Within HSE06, HfGe [P63/mmc, #194] is found to have a calculated band gap of 0.00 eV. Experimentally, HfGe (Pnma) has a band gap of 0 eV (metallic, no gap). SnCr2FeO6 [R3, #146] was studied in MACE-MPA-0 (machine-learned potential), where its lowest optical-branch frequency at the BZ center (negative for an imaginary mode) equals 129.2 cm^-1. Al6Ag2FeMn3 [I4mm, #107] was studied in PBEsol, where its V/N equals 13.5 Å^3/atom. Within PBEsol, CaIn3 [Pm-3m] is found to have a V/N of 24.9 Å^3/atom. Within r²SCAN, Al2InNAs2 [Cm, #8] (at p = 4 GPa) is found to have a calculated band gap of 0.00 eV. Within r²SCAN, rhombohedral Al4C3 [R-3m] (-0.5% uniaxial strain along [1-100]) is found to have a calculated band gap of 1.63 eV. In experiments on unstrained Al4C3 (R-3m), the band gap is 2.3 eV (single crystal, optical absorption). Ti3InN [Pmmm] (on the lattice of Zr3InN) was studied in WC, where its D(E) averaged from about 0.2 eV below to about 0.2 eV above EF equals 0.882 states/eV per atom. Within r2SCAN+rVV10, OsOI2 [Immm, #71] is found to have a calculated band gap of 0.00 eV. Within SevenNet-l3i5 (machine-learned potential), InRhO4 [P21/c, #14] (remark: without LO-TO splitting) is found to have a highest phonon wavenumber at q = 0 (without LO–TO splitting) of 621 cm^-1. PdSi [P4/nmm, #129] was studied in r²SCAN, where its D(E) averaged from about 0.4 eV below to about 0.4 eV above EF equals 0.245 states/eV per atom. RuLaBa2O6 [R-3, #148] was studied in HSE06 (remark: not the ground state), where its maximum local spin moment equals 1.886 μB. Experimentally, RuLaBa2O6 (P-1) has an ordered moment of 1.96 μB (powder, for Ru, neutron diffraction). Within PET-OMAD-S (machine-learned potential), AlMgBa [I4/mmm, #139] (uniaxial [110] strain of -2%) is found to have a V/N of 30.5 Å^3/atom. ZnPt2Sc [I4/mmm, #139] was studied in LDA, where its lowest optical-branch frequency at the BZ center (negative for an imaginary mode) equals 108.1 cm^-1. Within MS2, HfIn2Cl2Br4 [C2/m, #12] (remark: doubtful: it includes the strain energy of another functional's geometry) is found to have a heat of formation of -1.26 eV atom⁻¹. Within HSE06, hexagonal Co3N (uniaxial [0001] strain of +0.75%) (remark: doubtful) is found to have a V/N of 11.2 Å^3/atom. Within HSE06, ordered AlAs0.2Sb0.8 [R3m, #160] (at p = 1.5 GPa) is found to have a lowest optical-branch frequency at the BZ center (negative for an imaginary mode) of 40.56 cm^-1.